When Sr<sub>2</sub>TiSnO<sub>6</sub> in No. 225 is calculated with PBE, the cell volume per atom is 13.1 A^3/atom. We ran PBE+D3 on stishovite (SiO<sub>2</sub>) and found that its calculated minimum direct band gap is 5.297 eV. In experiments on SiO2 (P42/mnm), the optical gap is 8.75 eV (single crystal, 290 K, optical absorption threshold). When CrSSe in No. 156 is calculated with rev-vdW-DF2, the average DOS within approximately ±0.4 eV of the Fermi level is 0.602 states/eV per atom, the spin polarization near E<sub>F</sub> is 75.32 % and the largest single-site spin moment (m<sub>max</sub>) is 2.416 Bohr magnetons. When Cu<sub>2</sub>Al<sub>2</sub>SbPCl<sub>2</sub> in No. 5 (+1.6% biaxial strain in the (100) plane) is calculated with PBE, the lattice constant a is 12.31 Å, the lattice parameter b is 5.857 Å, the unit-cell edge length c is 6.585 Å, the mass per unit volume is 3.189 g/cm3, the mean distance to the closest neighbouring atom is 2.306 Å and the min. Cu–1NN distance is 2.206 Å.